{"compound": "VMo2TaS8", "space_group": "Pmm2", "system": "Cr incorporated on the Mo sublattice (Cr_Mo) (site 2 of 2), 1 out of 4", "method": "OFR2", "remark": "doubtful: the cells may be in different spin or electronic states, so their differences needn't come from the stated change", "density of states within about 0.4 eV of the Fermi level [states/eV per atom]": 0.431}
{"compound": "MgAg2Cu", "space_group": "I-4m2", "system": "neutral Ag-on-Mg antisite defect (AgMg), vs. pure elements, 36 atoms/cell", "method": "DFT-HSE06", "remark": "doubtful: it includes the strain energy of another functional's geometry", "formation energy [eV]": 0.65}
{"compound": "Mg2CdSn3O6", "space_group": "Cm", "method": "r2SCAN+D3(BJ)", "lattice constant a [Å]": 14.32, "lattice constant b [Å]": 5.403, "lattice constant c [Å]": 5.427}
{"compound": "La3PSe2", "space_group": "Immm", "system": "neutral La vacancy (VLa) (site 1 of 2), calculated in a cell of 30 atoms", "method": "r2SCAN+SOC", "density of states within about 0.4 eV of the Fermi level [states/eV per atom]": 0.406}
{"compound": "VMoO5", "space_group": "Cm", "system": "(010) surface plane, t_film = 5.6 Å", "method": "DFT-r2SCAN", "surface energy [J/m²]": 0.71}
{"compound": "ScMo5", "space_group": "Cmmm", "system": "(010) surface plane, t_film = 9.6 Å", "method": "r2SCAN+SOC", "density of states within about 0.2 eV of the Fermi level [states/eV per atom]": 1.430}
{"compound": "HfNiCuIn", "space_group": "P-3m1", "method": "HSEsol", "density of states within about 0.4 eV of the Fermi level [states/eV per atom]": 0.396}
{"compound": "Mn2FeCo2Ni7", "space_group": "P4mm", "system": "Mo incorporated on the Mn sublattice (MoMn) (next to 12 Ni), 1 out of 8", "method": "DFT-PBEsol", "lattice constant a [Å]": 3.503, "lattice constant c [Å]": 10.51, "mean distance from the doped site to its 12 nearest neighbours [Å]": 2.488, "change in volume per atom [%]": 0.809}
{"compound": "Ga2Se2Te", "space_group": "I4_1md", "method": "DFT-HSE06", "volume [Å³ per atom]": 29.4, "experimental value": "volume = 28.26 Å³/atom (diffraction)"}
{"compound": "MgIn2Se4", "space_group": "Fd-3m", "system": "neutral Se interstitial, 28-atom cell", "method": "DFT-r2SCAN", "calculated widest gap near the Fermi level [eV]": 0.678, "calculated gap between filled and empty levels [eV]": 0.678}
{"compound": "In6PAs2Sb3", "space_group": "P3m1", "system": "Te incorporated on the As sublattice (TeAs) (site 2 of 2), 1 out of 6", "method": "DFT-PBEsol", "remark": "doubtful", "substitution energy [eV]": 0.07}
{"compound": "Zr2Zn3Al2Sn", "space_group": "F222", "method": "SevenNet-l3i5 (machine-learned potential)", "shear modulus (Hill average) [GPa]": 32.61, "Young's modulus (Hill average) [GPa]": 87.64, "highest zone-centre vibration of the computed cell [cm⁻¹]": 288.6, "energy of mixing from Zr2Zn3Al3 and Zr2Zn3Sn3 in the Pmmm structure [meV/atom]": -9.358, "Poisson's ratio (Hill average)": 0.344, "longitudinal speed of sound in a polycrystal [km/s]": 4.607}
{"compound": "Ti5TaC5", "space_group": "P-1", "system": "neutral C vacancy (VC) (site 2 of 3), vs. pure elements, 33 atoms/cell", "method": "r2SCAN+rVV10+SOC", "remark": "doubtful: it includes the strain energy of another functional's geometry", "formation energy [eV]": 2.43}
{"compound": "Ti4SnC2Se", "space_group": "P-6m2", "system": "neutral Ti-on-Sn antisite defect (TiSn), calculated in a cell of 32 atoms", "method": "DFT-r2SCAN", "mean outward shift of the defect site's first shell of neighbours [Å]": -0.006, "largest shift of a host atom [Å]": 0.037}
{"compound": "ZrMoGe", "space_group": "Pnma", "method": "TM", "density of states within about 0.4 eV of the Fermi level [states/eV per atom]": 0.478}
{"compound": "W2C", "space_group": "Pbcn", "method": "r2SCAN+rVV10", "density of states within about 0.4 eV of the Fermi level [states/eV per atom]": 0.456}